Calculated properties

Crystal  Space group  System  Method  Remark  Result  lab value
Ga₂AlN₃ (gallium aluminum nitride)  Cm  Cm atomic arrangement with 50% mixed pairs  DFT-r2SCAN  -  ΔE relative to the Cm ordered structure (44% unlike pairs) -2.429 meV/atom  -
C₂₂H₁₈B₂  P2₁/c  P = 8 GPa  vdW-DF2  doubtful  harmonic mean of the directional hole effective masses 2.162 m_0  -
Gd2BiO2  I4/mmm  -1% biaxial strain in the (001) plane  DFT-HSE06  -  net magnetic moment μ 2.80 Bohr magnetons per atom  -
intermetallic Co₄Rh₅Zn  P4/mmm  -  MACE-MPA-0 (machine-learned potential)  -  enthalpy of formation 0.00 eV atom⁻¹  -
W₃MoO₁₂ (tungsten molybdenum oxide)  I4mm  uniaxial strain ε = -2.4% along [100]  GW (G₀W₀@r2SCAN)  -  computed E_g (direct) 1.145 eV; optical transition energy (median) 5.676 eV  -
intermetallic Cs₃RbSn₄Bi₄  Cm  uniaxial strain ε = -4.5% along [001]  DFT-PBEsol  -  energy relative to the unstrained structure 6.888 meV/atom; applied uniaxial stress (σ > 0 for tension) -1.129 GPa  -
W₂VSnS₈ (tungsten vanadium tin sulfide)  Imm2  -1.5% isotropic strain within the (010) plane  HSE12s  -  net magnetic moment μ 0.12 Bohr magnetons per atom  -
Pb₂Cd₂SnS₅ (lead cadmium tin sulfide)  I4mm  -  DFT-HSE06  -  computed bandgap 0.65 eV  -
intermetallic Ni₇AuAl₄  Pm  -  DFT-HSE06  -  mean density of states in a window of roughly ±0.4 eV centred on E_F 0.329 states/eV per atom  -
Li2RaGeSe4  I-42m  -2.4% uniaxial strain along [100]  DFT-PBEsol  -  harmonic mean of the directional hole effective masses 0.781 m_0; energy relative to the unstrained structure 2.088 meV/atom; applied uniaxial stress (σ > 0 for tension) -1.065 GPa  -
C₅H₈Se₃  C2/c  -  DFT (LDA)  -  computed E_g (direct) 1.738 eV  -
Zn₄Cd₂Mg₆Te₃Se₉  Pm  -  PBE0  -  photon energy at which the absorption coefficient reaches 10 μm⁻¹ 4.014 eV; reflectance (589 nm) 17.46 %; 589 nm refractive index 2.436; k (589 nm) 0.001; 193 nm refractive index 2.942; k (193 nm) 1.702  -
cesium silicofluoride  Fm3̄m  -  DFT-HSE06  -  computed bandgap 9.33 eV  -
WSe2  P-6m2  -  HSE06+D3  -  computed E_g (direct) 2.078 eV; harmonic mean of the directional hole effective masses 0.869 m_0  WSe2 (1H monolayer, P63/mmc): hole mass 0.4 m_e (monolayer, doped, scanning SET compressibility); WSe2 (P63/mmc): smallest direct gap 1.62 eV (300 K, piezoreflectance)
BeGa₂Te₄ (beryllium gallium telluride)  I4̄  +1% isotropic strain within the (001) plane  HLE17  doubtful  electron effective mass 0.32 m_0  -
intermetallic Ti₂PdNi₃Al₂  P3m1  -  PET-OMat-S (machine-learned potential)  -  B_0 149 GPa  -